BaFeS₂ [#15] by r2SCAN+rVV10 → shear modulus 21.4 GPa, Young's modulus 55.8 GPa
K₂BaI₄ [#122] by r2SCAN meta-GGA → magnetic moment 0.0 μB per atom
CsScSb₂ [#187] by r2SCAN meta-GGA → density 4.57 g/cm³, cohesive energy 3.18 eV/atom
HfNbTe [#129] by r2SCAN+rVV10 → volume 23 Å³ per atom
BaXeF₈ [#89] by HSE06 hybrid DFT → magnetic moment 0.0 μB per atom
CuNiGa₄S₈ [#1] by r2SCAN meta-GGA → density 3.84 g/cm³, energy above competing phases 60 meV/atom, cohesive energy 3.78 eV/atom
NbTe₂ [#166] by r2SCAN+rVV10 → formation energy -0.5 eV per atom
1T-Nb₂CS₂ by optB86b-vdW → volume 16 Å³ per atom; vs measured: volume = 15.82 Å³/atom (diffraction)